Calculated properties

SrAgSeCl (space group P4/nmm); DFT (PBE) (remark: without LO-TO splitting); maximum zone-center phonon frequency (no LO-TO splitting): 241 1/cm
Mg2ZnO3 (space group I4/mmm), +1.6% strain along [100], no Poisson relaxation; SevenNet-0 (machine-learned potential); energy relative to the unstrained structure: 2.065 meV per atom; uniaxial normal stress (compression negative): 4.188 GPa
ThO2 (space group Fm-3m); DFT (PBEsol); ε(0): 20; vs measured: static permittivity = 20.4 (295 K, infrared ellipsometry)
InGaO3 (space group R3c), +4.5% uniaxial strain along [0001], other dimensions held; MACE-MPA-0 (machine-learned potential); energy relative to the unstrained structure: 15.62 meV per atom; uniaxial normal stress (compression negative): 9.342 GPa
Pb2SnNb3O9 (space group P-3m1), -2% [11-20] uniaxial strain; DFT (PBEsol); c: 7.044 Å; ρ: 8.071 g/cm³; average distance from each atom to its closest neighbor: 2.174 Å; shortest center-to-vertex distance in the O coordination polyhedron: 2.015 Å; longest O bond length in the first coordination shell: 2.021 Å; average transverse strain: 0.956 %
PrNiGe3 (space group Cmmm); DFT (PBE); volume per atom: 19 Å³ per atom
CdAlGaS4 (space group P2); HSE06@PBE; computed minimum direct energy gap: 3.414 eV
L12 Fe3Ga (space group Pm-3m), +3% uniaxial strain along [001], other dimensions held; DFT-LDA; net magnetization: 1.7 μB per atom
ScCu2InO4 (space group C2/m), +2% equibiaxial strain in (010); r2SCAN meta-GGA; effective mass of electrons: 0.51 mₑ
KGeVO4 (space group Pna2_1); r2SCAN meta-GGA; net magnetization: 0.3 μB per atom
RbCuMnN2 (space group P-4m2); SCAN; computed VBM–CBM gap: 0.0 eV
Ca3PSb (space group P3m1), at 2 GPa; DFT (PBEsol); a-axis length: 4.855 Å; c: 6.773 Å; ρ: 3.279 g/cm³; average distance from each atom to its closest neighbor: 2.926 Å; mean first-shell distance ⟨R⟩ for the Ca site: 3.245 Å
LaFeO3 (lanthanum ferrite) (space group Pnma); DFT (PBEsol); density of states within about 0.4 eV of the Fermi energy: 0.534 states/eV per atom; spin polarisation near the Fermi level: -62.17 %; maximum atom-resolved spin moment: 2.562 Bohr magnetons; vs measured: ordered moment = 4.6 μB (orthorhombic perovskite, for Fe)
Al4AsN3 (space group P-43m); MACE-MPA-0 (machine-learned potential); volume per atom: 13 Å³ per atom
KLaHfBiO6 (space group F-43m); MACE-MPA-0 (machine-learned potential); volume per atom: 15 Å³ per atom
SnSi3Ge4 (space group Cm); DFT (PBE); enthalpy of formation: 0.1 eV/atom